* Ba4SbAs (space group P4/mmm, tetragonal): HSE12 volume 43.1 Å³/atom
* W3VCN (space group Imm2), +3% biaxial strain in the (010) plane, other dimensions held: r2SCAN mean distance to the nearest neighbour 2.105 Å, shortest distance from C to its first shell of neighbours 2.114 Å, longest distance from C to its first shell of neighbours 2.171 Å
* In3Rh4Pd2Gd3 (space group Imm2, orthorhombic): rev-vdW-DF2+U+SOC computed band gap 0.00 eV
* SiBr4 (space group I-43m): r2SCAN+D3(BJ) volume 39.0 Å³/atom [experimental value: SiBr4 (P21/c): volume 33.91 Å³/atom (147 K, diffraction)]
* PdCsO6Cl (space group P312, trigonal): MACE-MPA-0+D3(BJ) (machine-learned potential) formation energy -0.32 eV/atom
* La2GeCN4F2 (space group C2/m): HSE06 (remark: doubtful: it includes the strain energy of another functional's geometry) formation energy -1.43 eV/atom
* PbHg3ZnTe5 (space group R3m): PBEsol formation energy -0.16 eV/atom
* Al3Fe2Ca (space group P4/mmm, tetragonal), +2.25% [110]/[001] shear strain: PBEsol (remark: doubtful: it relaxed to a cell whose proportions differ from the given one's by over 8%) density of states within about 0.2 eV of the Fermi level 0.905 states/eV per atom, spin polarisation near the Fermi level -55.70 %, largest spin moment on one atom 0.579 μB, energy relative to the unstrained cell 2.022 meV/atom, shear stress 1.944 GPa
* CdZnBa (space group C2/m, monoclinic): HISS density of states within about 0.2 eV of the Fermi level 0.473 states/eV per atom
* CdAg2O4 (space group I4_1/a, tetragonal): r2SCAN (remark: without LO-TO splitting) highest zone-center phonon 612 cm-1
* VZr2Si2 (space group P4/mbm, tetragonal), cell parameters taken from Nb2VSi2: HSE06 density of states within about 0.2 eV of the Fermi level 0.363 states/eV per atom
* BaRhPO6 (space group P312): SevenNet-0+D3(BJ) (machine-learned potential) elastic constant C44 38.91 GPa, Poisson's ratio (Hill average) 0.346, longitudinal speed of sound in a polycrystal 5.480 km/s, transverse speed of sound in a polycrystal 2.656 km/s, elastic Debye temperature 372.5 K
* palladium ditelluride (space group Pnnm, orthorhombic): optPBE-vdW volume 26.7 Å³/atom [experimental value: PdTe2 (P-3m1): volume 23.90 Å³/atom (113 K, diffraction)]
* Sn5C2Si3 (space group R3m, rhombohedral): r2SCAN computed band gap 0.00 eV
* VNi2Zn (space group P4/mmm): WC computed band gap 0.00 eV
* SbInSe3 (space group R3c): MACE-MPA-0 (machine-learned potential) lowest optical phonon at the zone centre (negative if imaginary) 23.69 cm⁻¹
* RbAgSe (space group P4/nmm): r2SCAN volume 28.3 Å³/atom
* V3C2N (space group Immm, orthorhombic), +1% (001) biaxial strain: MACE-MPA-0 (machine-learned potential) (remark: without LO-TO splitting) highest zone-center phonon 669 cm-1
* Tl2O2ClI (space group Pmm2, orthorhombic): r2SCAN+D3(BJ) (remark: doubtful: the gap is so narrow that the bands may be crossed or inverted) computed band gap 0.11 eV
* SiSSe (space group C2/m, monoclinic), at 4 GPa: r2SCAN+D3(BJ) lowest optical phonon at the zone centre (negative if imaginary) 97.38 cm⁻¹
* Ba4Ge3O10 (space group I4/mmm, tetragonal), uniaxial [110] strain of +1.5%, laterally clamped: PBEsol energy relative to the unstrained cell 2.474 meV/atom, uniaxial stress, positive in tension 3.981 GPa
* Al2AgNaS2Te2 (space group C2, monoclinic): r2SCAN electron effective mass 0.24 m_e
* Sb3GaN2As2 (space group Amm2, orthorhombic): HSE06 density of states within about 0.2 eV of the Fermi level 0.112 states/eV per atom
* Sc6Sn2O (space group Fm-3m): r2SCAN density of states within about 0.2 eV of the Fermi level 1.257 states/eV per atom
* InAlAsBi (space group Pmmn): PBEsol (remark: doubtful: the cells may differ in a second way, such as a distortion that only some of them made, so their differences needn't come from the stated change) density of states within about 0.2 eV of the Fermi level 0.343 states/eV per atom
* VZr2S3Se3 (space group P3m1): r2SCAN+rVV10 density of states within about 0.2 eV of the Fermi level 0.233 states/eV per atom, spin polarisation near the Fermi level 71.27 %, largest spin moment on one atom 1.391 μB
* zinc-blende AlP (space group F-43m), +3% biaxial strain in the (111) plane, other dimensions held: r2SCAN lowest optical phonon at the zone centre (negative if imaginary) 403.7 cm⁻¹, mean electronic relative permittivity 7.432, long-wavelength refractive index (mean over directions) 2.726, birefringence (extraordinary less ordinary index) -0.037 [experimental value: unstrained AlP (F-43m): electronic permittivity 7.56; unstrained AlP (zincblende, F-43m): refractive index 3 (298 K)]
* CuCo2Nb3 (space group P-3m1, trigonal): AM05 density of states within about 0.2 eV of the Fermi level 0.855 states/eV per atom
* AgKSbCl6 (space group C2, monoclinic): PET-MAD-S 1.6 (machine-learned potential) formation energy -1.13 eV/atom
* ZnCdMg2O4 (space group R-3m, rhombohedral): LDA+U (remark: doubtful) hole mass (harmonic mean over directions) 1.269 m_e
* GaInSSe (space group P3m1, trigonal), +1.5% (0001) biaxial strain: r2SCAN+D3(BJ) computed band gap 0.72 eV
* titanium trisulfide (space group Cmcm, orthorhombic), +1.5% (010) biaxial strain: GFN1-xTB (tight binding) (remark: doubtful: it relaxed to a cell whose proportions differ from the given one's by over 8%) volume 16.5 Å³/atom [experimental value: unstrained TiS3 (P21/m): volume 18.12 Å³/atom (293 K, diffraction)]